DFT results

When Na2ZnSnO4 [C2221] is calculated with MACE-MPA-0+D3(BJ) (machine-learned potential), the lowest Γ-point phonon frequency excluding acoustic modes (imaginary reported as negative) is 54.14 cm⁻¹.
When TlInPt [F-43m] is calculated with PET-OMAD-S (machine-learned potential), the lowest Γ-point phonon frequency excluding acoustic modes (imaginary reported as negative) is 108.0 cm⁻¹.
When Rh₃Mn₂Nd₅ [I2₁3] is calculated with PBE, the a is 9.881 Å.
We ran LDA on WGa₃Al₃O₁₂ [R3] and found that its calculated energy band gap is 3.07 eV.
We ran LDA on V₂ZrSSe₅ [P3m1] (-1.2% (0001) biaxial strain) and found that its density of states within about 0.2 eV of the Fermi energy is 0.585 states/eV per atom, its spin polarization near EF is 1.01 % and its maximum local spin moment is 0.576 Bohr magnetons.
We ran LDA on CdI2-type MgI₂ (-1% (0001) biaxial strain) and found that its calculated minimum direct band gap is 3.962 eV.
When L10 NiFe [P4/mmm] is calculated with revPBE, the lowest Γ-point phonon frequency excluding acoustic modes (imaginary reported as negative) is 198.7 cm⁻¹.
We ran LDA on MnGeO₄ [Cmmm] (fixed MnSnO₄ cell) and found that its maximum local spin moment is 2.708 Bohr magnetons.
We ran PBE on HfSi₂O₆ [C2] and found that its static relative permittivity is 4.8.
When TiMgO₃ [C2/m] (+3% (001) biaxial strain) is calculated with PBE, the a is 12.98 Å, the b lattice parameter is 3.145 Å, the lattice parameter c is 5.998 Å, the mass density is 3.393 g/cm³, the nearest-neighbor distance averaged over all atoms is 1.918 Å and the minimum first-shell coordination distance d_min of Mg is 1.967 Å. When unstrained TiMgO3 (R-3) is measured, the density is 3.85 g/cm³.
When PtCs₂C₂ [P-3m1] is calculated with GW (G0W0@PBE), the calculated minimum direct band gap is 1.789 eV.
When wurtzite CdS [P63mc] is calculated with HSE06, the calculated energy band gap is 2.14 eV. When it is measured, the band gap is 2.4 eV (greenockite).
When Ru₂GdGe₂ [I4/mmm] is calculated with r²SCAN (remark: doubtful), the magnetic moment is 1.44 μB/atom. In experiments on it, the saturation moment per atom is 1.4 μB (in a saturating field, 2 K, vibrating-sample magnetometry).
We ran HSE06@PBE on ordered Cd₀.₅Zn₀.₅Sn₂O₅ [Amm2] (-2% (010) biaxial strain) and found that its calculated minimum direct band gap is 2.606 eV.
When ZnCd₂SeTe₂ [P3m1] (+0.75% (0001) biaxial strain) is calculated with PBE, the mean atomic volume is 32.5 Å³ per atom.
When TaNb3N4 [C2/m] is calculated with MACE-MPA-0 (machine-learned potential), the Hill-averaged shear modulus GH is 79.75 GPa, the Hill Young's modulus EH is 218.1 GPa, the polycrystalline Poisson's ratio ν (Hill average) is 0.367, the longitudinal acoustic velocity (polycrystalline average) is 6.295 km/s, the aggregate shear-wave velocity VS is 2.884 km/s and the θD from elastic constants is 433.0 K.